With r2SCAN, we obtain for Cd6Mg5HgS6Te6 (space group P31m) an electron effective mass of 0.20 m_0.

Calculations on a neutral Ga-on-Sb antisite (Ga_Sb) (site 1 of 3) in monoclinic Al₂AsGa₂Sb₃ (space group Pm) (32-atom cell) with r2SCAN yield a mean outward relaxation of the nearest neighbours around the defect of -0.138 Å and a maximum atomic displacement in the host lattice of 0.207 Å.

Calculations on orthorhombic AlAs₂GaIn₂P₂ (space group Fmm2) with optB88-vdW yield an E_f of -0.34 eV per atom.

With PBEsol, we obtain for a neutral P-on-Ga antisite (P_Ga) in GaP (32-atom cell, P-rich) a formation energy E_f of 1.92 eV.

With r2SCAN, we obtain for a substitutional Al impurity at the Sn site (Al_Sn) in tetragonal OSn (under -0.75% of biaxial strain in the (001) plane, 1 in 16) (remark: doubtful: it includes the strain energy of another functional's geometry) a substitution energy E_sub of -1.34 eV.

With PBE, we obtain for orthorhombic ordered Zr₀.₂₅Ti₀.₇₅O₂ (space group C222) an a-axis lattice constant of 5.449 Å, a unit-cell edge length b of 10.03 Å and a c lattice constant of 5.456 Å.

With PBE, we obtain for rhombohedral ordered SnS₁.₇₅Se₀.₂₅ (space group R3m) an a-axis lattice constant of 7.522 Å and a c lattice constant of 18.20 Å.

With PET-OMat-S (machine-learned potential), we obtain for the monoclinic Ba₂MnO₃ (001) surface (space group C2/c) (12.7 Å film) (remark: not the ground state) a surface energy per unit area of 0.60 J m-2.

With HSE03, we obtain for the chalcopyrite-type Sb₂SnZn (110) surface (4.5 Å film) a calculated minimum vertical band gap of 1.187 eV. When bulk Sb2SnZn (I-42d) is measured, the band gap is 0.4 eV.

With rSCAN, we obtain for the hexagonal-diamond Ge (101̄0) surface (space group P6₃/mmc) (6.9 Å film, hydrogen-capped) an ionisation energy of 4.67 eV.

Calculations on a substitutional I impurity at the S site (I_S) in monoclinic CuGaSSe (space group Cc) (under +0.75% of biaxial strain in the (001) plane ({001} on the underlying tetragonal axes), 1 in 8) with vdW-DF-C09 (remark: doubtful: it includes the strain energy of another functional's geometry) yield a substitution energy E_sub of 1.72 eV.

Calculations on monoclinic Ge₃SSb₂Se₂Te₃ (space group Cm) with LDA yield an electron effective mass of 0.15 m_0.

With MACE-MPA-0 (machine-learned potential), we obtain for Se substituting for As (next to 3 Al and 1 Ga) in Ga4Al3BN4As4 (space group P3m1) (1 in 8) a substitution energy E_sub of -0.37 eV.

With AM05, we obtain for tetragonal O₆Pb₂RuTa (space group P4/mmm) an electronic density of states near the Fermi level (within about 0.4 eV) of 0.309 states/eV per atom, a spin polarization near the Fermi level of -23.76 % and a maximum local spin moment of 0.673 Bohr magnetons.

With RPBE, we obtain for RbZn4As3 (space group P4/mmm) a calculated ε(lowest unoccupied) − ε(highest occupied) of 0.000 eV.

With PBEsol, we obtain for a (110) film of CoFe (about 8 Å thick, with Al for the outermost Fe) a mean nearest-neighbor separation of 2.370 Å, an out-of-plane distance between the outermost atoms of 6.120 Å and a substituent–host NN distance in the slab of 2.436 Å.